DFT results

1. Sc$_2$Ni$_3$P$_4$(110) slab [Cmce], NM calculation: r2SCAN meta-GGA E$_{surf}$ 0.94 J/m²
2. ZnNi$_2$O$_3$(O$_2$) [C2/m]: r2SCAN meta-GGA elongation of the Wulff shape 1.06, Wulff shape flatness 1.55, relative area of the most exposed facet family in the Wulff construction 42.5 %, Wulff-averaged surface energy 0.66 J/m², formation energy at a particle size of 5 nm -0.917 eV atom⁻¹, particle sphericity from the Wulff construction 0.82
3. Ge$_3$Te$_4$(0001) slab [R-3m]: RPBE ΔE$_{ads}$(CO) at the RPBE level -0.01 eV, ΔE$_{ads}$(COOH) at the RPBE level 0.70 eV, difference in adsorption energies ΔΔE_ads(CO − COOH) at the RPBE level -0.71 eV
4. Ir$_3$Si$_5$(010) slab [P2$_1$/c]: r2SCAN meta-GGA E$_{surf}$ 1.95 J/m²
5. cobalt gallate (CoGa$_2$O$_4$) [Fd-3m], (100)-oriented surface: r2SCAN+U+rVV10 E$_{surf}$ 1.61 J/m²
6. NaTmTi2O6 [Pmn21]: HSE06+D3 volume 10.4 Å³ per atom
7. RaTi$_2$O$_5$ [Pnma]: HSEsol total magnetic moment per atom 0.00 μB/atom
8. Ti$_4$N$_3$ [Pm-3m], neutral nitrogen monovacancy, N-rich chemical potentials: r2SCAN meta-GGA formation enthalpy 3.16 eV
9. YMnW$_2$O$_8$ [P-1]: r2SCAN+U ρ 7.29 g/cm³, energy relative to competing phases 31 meV atom⁻¹
10. TiAl$_4$C$_4$(0001) slab [P-3m1]: r2SCAN meta-GGA E$_{surf}$ 1.16 J/m²
11. La16Pd31PtB32C16 [I-42m]: r2SCAN meta-GGA total magnetic moment per atom 0.00 μB/atom
12. Na2Zn2S3 [P21/c]: r2SCAN meta-GGA calculated bandgap 2.69 eV; vs measured: Na2Zn2S3 (C2/c): band gap = 3.6 eV (powder, diffuse reflectance)
13. ordered In$_{0.2}$Al$_{0.8}$Sb(110) slab [Imm2]: r2SCAN+rVV10 E$_{surf}$ 0.84 J/m²
14. Ag$_2$InAlTe$_4$ [I-4]: r2SCAN+rVV10 minimum swap energy ΔE$_{swap}$ over pairs of unlike atoms 0.06 eV
15. Nb5Al3 [I4/mcm]: r2SCAN meta-GGA elongation of the Wulff shape 1, Wulff shape flatness 1.02, relative area of the most exposed facet family in the Wulff construction 33 %, Wulff-averaged surface energy 2.307 J/m², formation energy at a particle size of 5 nm -0.011 eV atom⁻¹, particle sphericity from the Wulff construction 0.98
16. Ni$_{11}$Ge$_2$Se$_4$ [P-4m2]: r2SCAN+rVV10 (remark: the magnetic order is undecided) maximum local moment m$_{max}$ 0.27 μB, μ_0M_s 0.00 T, abs(P(E$_F$)) 0.00 %, E(lowest non-FM order) − E(FM) 0.0 meV per magnetic atom
17. Sc$_4$TiN$_4$ [I4/m]: r2SCAN+rVV10 elongation of the Wulff shape 1, Wulff shape flatness 1.07, relative area of the most exposed facet family in the Wulff construction 62 %, Wulff-averaged surface energy 1.697 J/m², formation energy at a particle size of 5 nm -1.763 eV atom⁻¹, particle sphericity from the Wulff construction 0.84
18. tantalum nitride (TaN) [P6$_3$/mmc], (10-11)-oriented surface: r2SCAN meta-GGA E$_{surf}$ 1.37 J/m²
19. Sr19Al9N9 [C2/m], (11-1) surface: r2SCAN+rVV10 E$_{surf}$ 0.69 J/m²
20. FeAl$_6$ [Cmcm]: r2SCAN meta-GGA total magnetic moment per atom 0.00 μB/atom
21. GaMoO$_3$(001) slab [P2$_1$/m]: r2SCAN+U+rVV10 ionisation energy 5.68 eV
22. Mg$_3$Cu$_3$Ga$_8$(011) slab [Immm]: r2SCAN meta-GGA E$_{surf}$ 0.91 J/m²
23. YRhO3 [Pnma], (100) surface: DFT (PBEsol) E$_{surf}$ 1.73 J/m²
24. Hf$_3$Al [P6$_3$/mmc]: r2SCAN meta-GGA ΔH$_f$ -0.24 eV atom⁻¹